{"compound": "ordered Al₂CS₀.₅Se₀.₅", "space_group": "I4̄", "method": "DFT (r2SCAN)", "atomic volume [Å³/atom]": 16}
{"compound": "Na₂H₂I₃Br", "space_group": "Fmm2", "method": "DFT (r2SCAN)", "atomic volume [Å³/atom]": 28}
{"compound": "dhcp Pd", "method": "WC", "atomic volume [Å³/atom]": 15, "experiment": "Pd (Fm-3m): volume = 14.71 Å³/atom (diffraction)"}
{"compound": "Ba₂TiTaO₆", "space_group": "P4/mmm", "method": "DFT (r2SCAN)", "atomic volume [Å³/atom]": 13}
{"compound": "LiTiPdAl", "space_group": "F-43m", "method": "AM05", "atomic volume [Å³/atom]": 14}
{"compound": "Ta₂Nb₂CN", "space_group": "Imm2", "method": "DFT (r2SCAN)", "atomic volume [Å³/atom]": 14}
{"compound": "ordered Ba₀.₅Sr₀.₅Te", "space_group": "R3̄m", "method": "hybrid DFT (HSE06)", "atomic volume [Å³/atom]": 41}
{"compound": "PdNi₃Si₄", "space_group": "Amm2", "system": "(100) plane strained biaxially by -2%", "method": "SevenNet-0 (machine-learned potential)", "atomic volume [Å³/atom]": 12}
{"compound": "RhPt₂Ga₂", "space_group": "P3̄m1", "method": "DFT (PBEsol)", "atomic volume [Å³/atom]": 15}
{"compound": "Mg₂NbZn₃", "space_group": "P4/mmm", "method": "AM05", "atomic volume [Å³/atom]": 16}
{"compound": "ordered In₀.₆₂₅Al₀.₃₇₅N", "space_group": "Cm", "method": "MS0", "atomic volume [Å³/atom]": 14}
{"compound": "PtRhB₂", "space_group": "I4̄m2", "method": "r2SCAN+D3(BJ)+SOC", "atomic volume [Å³/atom]": 13}
{"compound": "KLiO", "space_group": "Cmce", "method": "DFT-LDA", "atomic volume [Å³/atom]": 14}
{"compound": "Sr₂Mg₂CdAgSn₄", "space_group": "C222", "method": "DFT (PBEsol)", "atomic volume [Å³/atom]": 27}
{"compound": "Sr8RuIr3", "space_group": "Pm-3m", "method": "hybrid DFT (HSE06)", "atomic volume [Å³/atom]": 32}
{"compound": "K₃MgCdBiO₆", "space_group": "C2", "method": "PET-OMat-S (machine-learned potential)", "atomic volume [Å³/atom]": 15}
{"compound": "TiMnNiAl", "space_group": "F4̄3m", "method": "PET-OMat-S (machine-learned potential)", "atomic volume [Å³/atom]": 13}
{"compound": "Ga₆AsSb₅", "space_group": "P3m1", "method": "DFT (r2SCAN)", "atomic volume [Å³/atom]": 28}
{"compound": "Si₂SeO₃", "space_group": "C2", "method": "TM", "atomic volume [Å³/atom]": 17}
{"compound": "CaAuP", "space_group": "Amm2", "method": "AM05", "atomic volume [Å³/atom]": 21, "experiment": "CaAuP (P63/mmc): volume = 20.47 Å³/atom (diffraction)"}
{"compound": "SnZnS₂", "space_group": "P3m1", "method": "hybrid DFT (HSE06)", "atomic volume [Å³/atom]": 23}
{"compound": "Sn₃S₂Se₂Te₂", "space_group": "P3m1", "method": "rVV10", "atomic volume [Å³/atom]": 28}
{"compound": "Fe2CuAl3", "space_group": "P4/mmm", "system": "-0.75% uniaxial strain along [110]", "method": "DFT (PBEsol)", "atomic volume [Å³/atom]": 12}
{"compound": "TiTa₂Mn", "space_group": "P4/mmm", "method": "DFT (PBEsol)", "atomic volume [Å³/atom]": 15}